Computed values

CaZnHf2N4 in P63mc was studied in r²SCAN, where its calculated band gap equals 1.3 eV.
Within HSE, SrMgFe4O8 in P63/mcm is found to have a calculated band gap of 4.7 eV.
Within r2SCAN+U, monoclinic ZrV2O6 in C2/c, no. 15 is found to have a calculated band gap of 0.7 eV.
Within r²SCAN, CaAgTe2 in P1 is found to have a calculated band gap of 0.2 eV.
triclinic La3MoO6 in P-1, no. 2 was studied in r²SCAN, where its calculated band gap equals 1.4 eV.
monoclinic ordered Sn0.5Ge0.5O2 in P21/c, no. 14 was studied in r2SCAN+rVV10, where its calculated band gap equals 2.0 eV.
orthorhombic Ca2Gd2O5 in Pbam, no. 55 was studied in r²SCAN, where its calculated band gap equals 3.7 eV.
Experimentally, Be3N2 (Ia-3) has a band gap of 3.8 eV (film, ellipsometry). rhombohedral Be3N2 (triberyllium dinitride) in R-3c, no. 167 was studied in an optimally tuned hybrid, where its calculated band gap equals 6.2 eV.
Ca4HfSi4O14·5H2O in P1 was studied in HSE, where its calculated band gap equals 5.8 eV.
orthorhombic Ba2Sr3(BO3)3Cl in C2221, no. 20 was studied in DD-RSH-CAM with spin-orbit coupling, where its calculated band gap equals 7.6 eV.
orthorhombic Ge3MoO6 in C2221, no. 20 was studied in r2SCAN+U, where its calculated band gap equals 1.3 eV.
orthorhombic YRhSb in Pnma, no. 62 was studied in r²SCAN, where its calculated band gap equals 0.0 eV.
CoFeO3 in R3c was studied in r2SCANh, where its calculated band gap equals 2.6 eV.
In experiments on Sc2O3 (bixbyite, Ia-3), the band gap is 6.3 eV. rhombohedral Sc2O3 (scandium sesquioxide) in R-3, no. 148 was studied in r²SCAN, where its calculated band gap equals 4.8 eV.
Within r²SCAN, hexagonal Ag2HfO3 in P63cm, no. 185 (ISPIN = 1) is found to have a calculated band gap of 1.6 eV.
monoclinic Ba2GeTe2Se2 in P21/m, no. 11 was studied in HSE, where its calculated band gap equals 1.5 eV.